| Formula | Symmetry | Case | Method | Remark | Result | lab value |
|---|---|---|---|---|---|---|
| rhombohedral Ba2BiTaO6 | - | - | DFT-r2SCAN | doubtful: it includes the strain energy of another functional's geometry | formation enthalpy -2.78 eV atom⁻¹ | - |
| ordered WSe0.25S1.75 | Cm, monoclinic | - | GFN1-xTB (tight binding) | doubtful | average electron effective mass 0.64 m_0 | - |
| ordered Cd0.5Hg0.5Se0.25S0.25Te0.5 | Pmm2, orthorhombic | -1.5% biaxial strain in the (010) plane | PET-MAD-S 1.6 (machine-learned potential) | - | strain energy per atom 3.191 meV per atom; average in-plane stress (tensile positive) -1.076 GPa | - |
| PtNiSi2 | Pmn21 | - | PET-OMat-S (machine-learned potential) | - | formation enthalpy -0.55 eV atom⁻¹ | - |
| zinc-blende ZnS | F-43m | +1% uniaxial strain along [110] | HSE06@PBE | - | calculated lowest direct bandgap 3.104 eV | unstrained ZnS (F-43m): band gap = 3.7 eV (295 K, optical transmission) |
| MnGeO4 | Cmmm, orthorhombic | +2% biaxial strain in the (001) plane | PET-OMat-S (machine-learned potential) | - | strain energy per atom 8.046 meV per atom; average in-plane stress (tensile positive) 6.220 GPa | - |
| PbMgI4 | R-3m, rhombohedral | - | rev-vdW-DF2 | without LO-TO splitting | maximum zone-center phonon frequency (no LO-TO splitting) 279 1/cm | - |
| Ge5SiN8 | R-3m | - | PET-OMAD-S+D3(BJ) (machine-learned potential) | - | B_0 256 GPa | - |
| CdSe | Fm-3m | started as rocksalt | PBE+D3(BJ) | - | B_0 69 GPa | bulk modulus = 74 GPa (6-coordinate, high-pressure phase) |
| InGa5As6 | P3m1, trigonal | -3% uniaxial strain along [0001] | GFN1-xTB (tight binding) | - | strain energy per atom 7.358 meV per atom; σ (uniaxial, tension positive) -3.161 GPa | - |
| HfWN2 | P-3m1, trigonal | - | DFT-PBE | - | formation enthalpy -0.75 eV atom⁻¹ | - |
| Hf3V2Se10 | P-3m1 | - | PBE+D3(BJ) | - | mean atomic volume 22.1 Å^3/atom | - |